We ran DFT-PBEsol on monoclinic Pb₂Sn₄Se₃Te₃ [#10] (biaxially strained by -1.2% in the (001) plane) and found that its average volume per atom is 29 A^3/atom.
When fluorite-type tin dioxide is calculated with DFT-PBE, the average volume per atom is 12 A^3/atom. Experimentally, SnO2 (P42/mnm) has a volume of 11.92 Å³/atom (diffraction).
When rhombohedral WRe₃S₄Te₄ [#160] is calculated with DFT-PBEsol, the average volume per atom is 21 A^3/atom.
When tetragonal titanium vanadium silicide (TiV₄Si₃) [#140] is calculated with SevenNet-0 (machine-learned potential), the average volume per atom is 13 A^3/atom.
When monoclinic PdP₂ (palladium diphosphide) [#15] (biaxially strained by +0.5% in the (001) plane) is calculated with DFT-PBEsol, the average volume per atom is 16 A^3/atom.
We ran PET-MAD-S 1.6 (machine-learned potential) on K2Pb2PSb [P3m1] and found that its average volume per atom is 34 A^3/atom.
We ran DFT-PBE on BaCl2 [P-62m] (-1% uniaxial strain along [0001]) and found that its average volume per atom is 30 A^3/atom. In experiments on unstrained BaCl2 (Fm-3m), the volume is 32.95 Å³/atom (diffraction).
We ran DFT-r2SCAN on monoclinic barium bismuth lead sulfide (Ba₂BiPbS₆) [#12] and found that its average volume per atom is 28 A^3/atom.
When half-Heusler ScAuSn [#216] (uniaxial [001] strain of +3%) is calculated with DFT-PBEsol, the average volume per atom is 22 A^3/atom. In experiments on unstrained ScAuSn (F-43m), the volume is 22.04 Å³/atom (diffraction).
When TiNiP2S6 [C2] is calculated with vdW-DF-cx, the average volume per atom is 19 A^3/atom.
When Cd2HgZnS4 [P3m1] (-2% uniaxial strain along [11-20]) is calculated with SevenNet-l3i5 (machine-learned potential), the average volume per atom is 25 A^3/atom.
We ran DFT-PBEsol on hexagonal NbSiC₂ [#186] (P = 10 GPa) and found that its average volume per atom is 12 A^3/atom.
We ran PBE+U on monoclinic barium nickel aluminum fluoride (BaNiAlF₇) [#15] and found that its average volume per atom is 14 A^3/atom.
We ran DFT-PBEsol on orthorhombic barium strontium zirconium oxide (Ba₂SrZr₃O₉) [#65] (P = 20 GPa) and found that its average volume per atom is 13 A^3/atom.
When monoclinic indium gallium nitride (In₃Ga₂N₅) [#8] (uniaxial [010] strain of -0.75%) is calculated with DFT-PBEsol, the average volume per atom is 14 A^3/atom.
When Li2ClI [Amm2] is calculated with rev-vdW-DF2, the average volume per atom is 24 A^3/atom.